Calculated properties

1. Mn₃ZnC [Pm3̄m], under biaxial strain of +2.4% in the (110) plane: WC density of states N(E) averaged over approximately E_F ± 0.2 eV 0.795 states/eV per atom, spin polarisation in the vicinity of the Fermi level -28.56 %, largest atomic spin magnetic moment 2.571 μB; vs experiment: unstrained Mn3ZnC (Pm-3m): ordered moment 1.3 μB (powder, for Mn, 295 K, neutron diffraction)
2. Ti₄C₅ [I4/m], constrained to the Ti₄N₅ lattice: DFT (LDA) density of states N(E) averaged over approximately E_F ± 0.2 eV 0.351 states/eV per atom
3. Ir₂RhAl₃ [Cmmm], under biaxial strain of +2% in the (001) plane, other dimensions fixed: DFT-HSE06 density of states N(E) averaged over approximately E_F ± 0.2 eV 0.194 states/eV per atom, E(ε) − E(0) 17.91 meV atom⁻¹, mean in-plane stress (negative in compression) 10.30 GPa
4. AuSn₂ [R3̄m], sheared by +1.5% between the [112̄0] and [0001] axes: DFT-PBEsol density of states N(E) averaged over approximately E_F ± 0.2 eV 0.503 states/eV per atom, average electron speed at the Fermi level 9.483 10⁵ m/s, E(ε) − E(0) 0.255 meV atom⁻¹, shearing stress (τ) 0.176 GPa
5. PdAuPtSn₂ [P3m1]: r2SCAN+rVV10 density of states N(E) averaged over approximately E_F ± 0.2 eV 0.332 states/eV per atom
6. Ti₄NbCo [P4/mmm], sheared by +2.25% between the [001] and [100] axes: HSEsol density of states N(E) averaged over approximately E_F ± 0.2 eV 0.771 states/eV per atom, spin polarisation in the vicinity of the Fermi level 0.75 %, largest atomic spin magnetic moment 1.531 μB, E(ε) − E(0) 1.667 meV atom⁻¹, shearing stress (τ) 1.541 GPa
7. NbAsS [Immm], +1.5% [001] uniaxial strain: DFT-HSE06 density of states N(E) averaged over approximately E_F ± 0.2 eV 0.565 states/eV per atom, E(ε) − E(0) 1.363 meV atom⁻¹, tension-positive uniaxial stress 2.243 GPa
8. Nb₂Pd [Fmmm], under biaxial strain of +1% in the (100) plane, other dimensions fixed: DFT-r2SCAN density of states N(E) averaged over approximately E_F ± 0.2 eV 0.704 states/eV per atom, average electron speed at the Fermi level 5.162 10⁵ m/s, E(ε) − E(0) 4.271 meV atom⁻¹, mean in-plane stress (negative in compression) 3.930 GPa